First-principles data

| Formula | Space group | lab value | Functional | Mean atomic volume [Å³ per atom] |
|---|---|---|---|---|
| W2C | Pbcn | - | r²SCAN | 12.4 |
| LuBiHfO₂ | I4mm | - | r²SCAN | 17.1 |
| Y₂O₂(CO₃) | Cmcm | - | r²SCAN | 12.1 |
| Ag2ZnGeSe4 | I-4 | - | r2SCAN+rVV10 | 24.4 |
| Ca4MgO5 | R-3m | - | HSE06 | 12.9 |
| NaBaN | P1̄ | - | r2SCAN+rVV10 | 33.2 |
| LiSc₂NbC₂ | P6₃/mmc | - | r²SCAN | 16.1 |
| NaFeF₄ | P1̄ | NaFeF4 (P21/c): volume = 12.99 Å³/atom (diffraction) | r2SCAN+U | 13.2 |
| AlBC | P2₁/m | - | PBE | 9.2 |
| Cs₂CdTcCl₆ | Fm3̄m | - | r²SCAN | 29.4 |
| YNi₂In | Fm3̄m | - | r²SCAN | 16.8 |
| VOBr2 | Imm2 | - | r2SCAN+D4 | 21.6 |